Calculated properties

formula & symmetry & method & result & measured \\
\hline
Zr$_2$Ru & I4/mmm & r2SCAN & crystallographic density D$_x$ 8.23 g/cm^3; E$_{coh}$ per atom 6.33 eV atom⁻¹; D(E$_F$) 0.909 per eV per atom & - \\
SrRu$_2$Si$_2$ & I4/mmm & r2SCAN & degree of current spin polarization (negative when minority-spin dominated) 0.0 % & - \\
Na$_2$CdSiSe$_4$ & I$\bar{4}$2m & r2SCAN+rVV10 & total magnetic moment per atom 0.00 μB per atom & - \\
Li$_3$LuF$_6$ & C2/m & r2SCAN+rVV10 & volume 10.8 Å³/atom & - \\
alpha-HgS & - & r2SCAN+rVV10 & ε$_s$ 16.9 & static permittivity = 20 (cinnabar, at 1 MHz) \\
ThPtGa & P-62m & PBEsol & computed electronic band gap 0.00 eV & - \\
CdInGaSe$_4$ & I$\bar{4}$ & GW (G0W0@r2SCAN) & computed electronic band gap 2.10 eV & - \\
Na2GeO3 & Cmc21 & r2SCAN, for one domain at 0 K & absolute c-axis piezoelectric strain coefficient d$_{33}$ 14.3 pC/N & - \\
CaThSe2 & I41/amd & r2SCAN & total magnetic moment per atom 0.00 μB per atom & - \\
CsBeCl$_3$ & Amm2 & r2SCAN+rVV10 & volume 25.2 Å³/atom & - \\
Be$_3$Si$_2$B$_2$O$_{10}$ & Pbcn & r2SCAN & volume 9.1 Å³/atom & - \\
ThAu$_2$As$_2$ & P$\bar{3}$m1 & HSE06 & volume 22.5 Å³/atom & - \\
Tm$_2$Zn$_{17}$ & R$\bar{3}$m & r2SCAN, Reuss's bound at 300 K & r2SCAN-calculated K$_{Reuss}$ at room temperature 90.2 GPa & - \\
Y$_2$AlH$_2$ & I4/mmm & r2SCAN & computed electronic band gap 0.00 eV & - \\
Li$_3$Tl & Fm$\bar{3}$m & PBEsol & electrical resistivity anisotropy ratio (max/min) 1.00; minimum eigenvalue of the electron-phonon resistivity tensor ρ$_e$-ph at room temperature 15.01 μΩ·cm; electrical resistivity of a square nanowire 8 nm wide at room temperature 26.9 μΩ·cm; electron momentum relaxation time at room temperature (Drude model) 7.5 fs; ħω_p (PBEsol) 6.61 eV; phonon-limited electrical resistivity at 77 K from the Ziman formula 2.70 μΩ·cm & - \\
YI$_3$ & R$\bar{3}$ & r2SCAN+rVV10 & heat of formation -1.62 eV atom⁻¹ & formation enthalpy = -615.2 kJ/mol (298 K, solution calorimetry in 4 N HX) \\
ZnNi$_2$WO$_6$ & R3 & r2SCAN & total magnetic moment per atom 0.00 μB per atom & - \\
Sc2ZrO5 & P-1 & r2SCAN & heat of formation -3.77 eV atom⁻¹ & - \\
Fr$_2$LiVO$_4$ & Cmc2$_1$ & r2SCAN+rVV10 & crystallographic density D$_x$ 6.10 g/cm^3; ΔE vs. competing phases -28 meV atom⁻¹ & - \\
SnP3 & R-3m & r2SCAN & orientationally averaged coefficient of linear thermal expansion α$_L$ at room temperature from fully quasiharmonic r²SCAN calculations 13.8 ppm/°C; absolute ratio of negative- to positive-Grüneisen mode contributions to thermal expansion at room temperature, calculated with r²SCAN 1 % & - \\
monazite-type BiPO$_4$ & P2$_1$/c & r2SCAN & volume 12.4 Å³/atom & BiPO4 (P21/m): volume = 13.44 Å³/atom (diffraction) \\
Cs2NaScH6 & Fm-3m & r2SCAN & heat of formation -0.38 eV atom⁻¹ & - \\
LiGaH$_4$ & I4$_1$/a & r2SCAN & heat of formation -0.12 eV atom⁻¹ & - \\
WOCl$_4$ & I4 & a switching path (energies and Berry phases in r2SCAN+D4) & ideal polarisation reversal field 7.7 MV/cm & - \\